rigid-ion Morse (force field) run on barium tin oxide (BaSnO3) (R-3, #148), at 5 GPa finished: volume = 15.5 Å³/atom; vs observed: BaSnO3 (Pm-3m) at ambient pressure: volume 13.87 Å³/atom (diffraction)
r2SCAN run on purple plague (AuAl2) (Fm-3m, #225), ε_[110] = -2%, uniaxial finished: volume = 17.9 Å³/atom; vs observed: unstrained AuAl2 (Fm-3m): volume 18.00 Å³/atom (diffraction)
r2SCAN run on NbTaN2 (P-3m1, #164) finished: volume = 10.8 Å³/atom
r2SCAN run on TiScGeN (P-3m1, #164) finished: volume = 14.0 Å³/atom